Calculated properties

Ge3HfSn2S9 in Cmmm by r2SCAN meta-GGA (remark: doubtful) => density of states within about 0.4 eV of the Fermi level 0.282 states/eV per atom
tetragonal PbTiO3 in P4mm by B3LYP => computed smallest direct gap 4.409 eV
YScGaN3 in P3m1 by DFT (PBEsol) => lattice constant a 3.233 Å, lattice constant c 7.690 Å, density 5.860 g/cm³, mean distance to the nearest neighbour 2.239 Å
Sr2ZrTiO6 in P4/mmm by DFT (PBE) => computed smallest direct gap 2.109 eV
Co3NiTi2 in Amm2 by DFT (PBEsol) => density 7.883 g/cm³, mean distance to the nearest neighbour 2.443 Å, lattice constant a 3.626 Å, lattice constant b 3.527 Å, lattice constant c 10.91 Å, mean distance from the Ti site to its 12 nearest neighbours 2.574 Å
Ni4Co4CN in P4/mmm by DFT (PBEsol) => volume 10.0 Å³ per atom
YSc2N3 in Cmcm, uniaxial [010] strain of -0.75% by DFT-LDA => electron effective mass 0.35 electron masses
LiBiO2 in P4mm, (100) biaxial strain, ε = +1.5% by MACE-MPA-0+D3(BJ) (machine-learned potential) (remark: doubtful: the cell's symmetry or starting geometry may have kept it from a lower structure) => energy relative to the unstrained cell 0.118 meV/atom, mean in-plane stress, positive in tension 0.113 GPa
Sn3S2Se in P-3m1 by r2SCAN meta-GGA => volume 25.3 Å³ per atom
double perovskite Cs2InBiBr6 by DFT (PBE) => volume 41.3 Å³ per atom
GdGa2AlO6 in Cm by DFT (PBE) => volume 12.1 Å³ per atom
Eu6Ag8Cu15 in Fm-3m by PBE+U => largest spin moment on one atom 6.790 μB
Ag2Te in I4/mmm by PBE+D3(BJ) (remark: doubtful: it includes the strain energy of another functional's geometry) => energy relative to the P21/c structure 92.97 meV/atom
InAgS in Cmme by DFT-LDA => formation energy 0.03 eV per atom
AgPd2Ge in Fm-3m by DFT (PBEsol) => computed band gap 0.00 eV
AlGaN2 in P3m1 by DFT (PBEsol) => lattice constant a 3.146 Å, lattice constant c 5.096 Å, density 4.741 g/cm³, mean distance to the nearest neighbour 1.909 Å
CdZn3S2Se2 in P3m1, -3.6% biaxial strain in the (0001) plane by WC => hole mass (harmonic mean over directions) 0.284 m_e, energy relative to the unstrained cell 23.23 meV/atom, mean in-plane stress, positive in tension -4.782 GPa
InSbSe2Te in R3m by PBE+D3(BJ) => lowest optical phonon at the zone centre (negative if imaginary) 47.77 cm⁻¹
AgAsNF in R3m, at the lattice parameters of NaAsNF by PBE+D3(BJ) (remark: without LO-TO splitting) => highest zone-center phonon 513 cm⁻¹
HfWN2 in Cm by DFT (PBEsol) => density 15.07 g/cm³, mean distance to the nearest neighbour 2.190 Å, lattice constant a 12.64 Å, lattice constant b 2.952 Å, lattice constant c 7.672 Å, β of the conventional cell 115.6 °
WMoS2Se2 in Pm by GFN1-xTB (tight binding) (remark: without LO-TO splitting) => highest zone-center phonon 388 cm⁻¹
NaBi2NbO6 in P4mm by DFT-LDA => formation energy -2.00 eV per atom
MgFe2B2 in I4/mmm by LDA (VWN) (remark: not the ground state) => magnetic moment 0.43 μB per atom
wurtzite CdS in P63mc, (0001) biaxial strain, ε = -1.6% by PET-MAD-S 1.6+D3(BJ) (machine-learned potential) (remark: without LO-TO splitting) => highest zone-center phonon 315 cm⁻¹; vs expt.: CdS (F-43m): highest zone-centre phonon = 246 cm⁻¹ (film, 4.1 nm, 100 K, in situ resonant Raman)